zinc-blende indium(III) phosphide, Ta_{In} center, site fraction 1/16 / r²SCAN / a-axis lattice constant: 5.894 Å / mean distance between the dopant and its 4 nearest neighbours: 2.450 Å / ΔV_atom/V_atom: -0.532 %
intermetallic Ti5ZnAl2 (space group C2/m, monoclinic), Pb_{Al} center, site fraction 1/8 / r²SCAN / a-axis lattice constant: 5.620 Å / lattice constant b: 5.619 Å / unit cell dimension c: 8.737 Å / mean distance between the dopant and its 12 nearest neighbours: 2.923 Å / ΔV_atom/V_atom: 1.793 %
Ba3V4O13 (space group C2/c), H substituting for O (site 1 of 7), 1 in 26 / HSE06 / a-axis lattice constant: 15.67 Å / lattice constant b: 9.097 Å / unit cell dimension c: 10.31 Å / mean distance between the dopant and its 2 nearest neighbours: 1.792 Å / ΔV_atom/V_atom: 0.596 %
NiCu3Al2 (space group C2/m) / PBEsol / a-axis lattice constant: 4.598 Å / lattice constant b: 2.654 Å / unit cell dimension c: 12.18 Å / ρ: 6.774 g/cm^3 / average nearest-neighbor distance: 2.526 Å / average distance between Ni and its 12 nearest neighbours: 2.569 Å
intermetallic YPt4GaAl2 (space group R-3m, rhombohedral) / r²SCAN / a-axis lattice constant: 4.248 Å / unit cell dimension c: 25.97 Å
MoFe2Al (space group Fm-3m), Pb substituting for Mo, 1 in 8 / PBEsol (remark: not the ground state) / a-axis lattice constant: 5.814 Å / mean distance between the dopant and its 8 nearest neighbours: 2.615 Å / ΔV_atom/V_atom: 1.697 %
intermetallic BaPt4In6 (space group P-6m2, hexagonal), Ga_{In} center (12-fold site), site fraction 1/18 / r²SCAN / a-axis lattice constant: 7.810 Å / unit cell dimension c: 4.439 Å / mean distance between the dopant and its 12 nearest neighbours: 3.098 Å / ΔV_atom/V_atom: -0.884 %
potassium chromium oxide (K3CrO8) (space group I-42m, tetragonal), Cs_{K} center (12-fold site), site fraction 1/6 / r²SCAN / a-axis lattice constant: 6.836 Å / unit cell dimension c: 7.617 Å / mean distance between the dopant and its 12 nearest neighbours: 3.072 Å / ΔV_atom/V_atom: 5.132 %
tantalum molybdenum chromium carbide (Ta2Mo3CrC6) (space group P3m1, trigonal), Si_{C} center (site 1 of 6), site fraction 1/24 / r²SCAN / a-axis lattice constant: 2.944 Å / unit cell dimension c: 16.96 Å / mean distance between the dopant and its 6 nearest neighbours: 2.366 Å / ΔV_atom/V_atom: 2.068 %
wurtzite magnesium telluride / r²SCAN / a-axis lattice constant: 4.573 Å / unit cell dimension c: 7.448 Å [measured: a = 4.54, c = 7.395 Å]
intermetallic Pd3Ni (space group C2/m, monoclinic), Fe_{Pd} center (site 1 of 3), site fraction 1/24 / PBEsol / a-axis lattice constant: 5.344 Å / lattice constant b: 5.343 Å / unit cell dimension c: 8.059 Å / mean distance between the dopant and its 12 nearest neighbours: 2.634 Å / ΔV_atom/V_atom: -0.642 %
beta-RbCO2 / HSE06 / a-axis lattice constant: 6.338 Å / lattice constant b: 11.38 Å / unit cell dimension c: 3.670 Å [measured: a = 11.288, b = 6.295, c = 3.622 Å (diffraction, on the paper's own axes)]